Calculated properties

NbMoGe₄ (niobium molybdenum germanide) (space group P4/mmm, #123)
functional: DFT (PBEsol)
remark: without LO-TO splitting
highest Γ-point phonon frequency: 252 cm^-1

TiAg2In (space group Fm-3m)
functional: rev-vdW-DF2
remark: doubtful: it includes the strain energy of another functional's geometry
formation energy: 0.0 eV per atom

TiWHfC (titanium tungsten hafnium carbide) (space group P6̄m2, #187)
functional: DFT (PBEsol)
DOS near EF (about ±0.2 eV): 0.867 states/eV per atom

Ba2InSbO6 (space group Fm-3m)
functional: HSEsol
calculated Eg (direct): 2.450 eV

zinc-blende BN, at a pressure of 2 GPa
functional: DFT (r2SCAN)
average volume per atom: 6 Å³ per atom
experiment: BN (F-43m) at ambient pressure: volume 5.91 Å³/atom (diffraction)

rock-salt MgO
functional: PBE+D3(BJ)
calculated Eg (direct): 4.817 eV
experiment: band gap 7.5 eV (rocksalt, direct)

BaMg₂Sb₂ (barium magnesium antimonide) (space group P3̄m1, #164)
functional: HSE06@PBE
calculated energy gap: 1.4 eV

RuNiAl₂ intermetallic (space group Fm3̄m, #225)
functional: PET-OMAD-S (machine-learned potential)
Hill shear modulus: 90.18 GPa
modulus of elasticity (Hill average): 232.4 GPa
C11: 262.9 GPa
C12: 143.8 GPa
C44: 119.1 GPa
νH: 0.289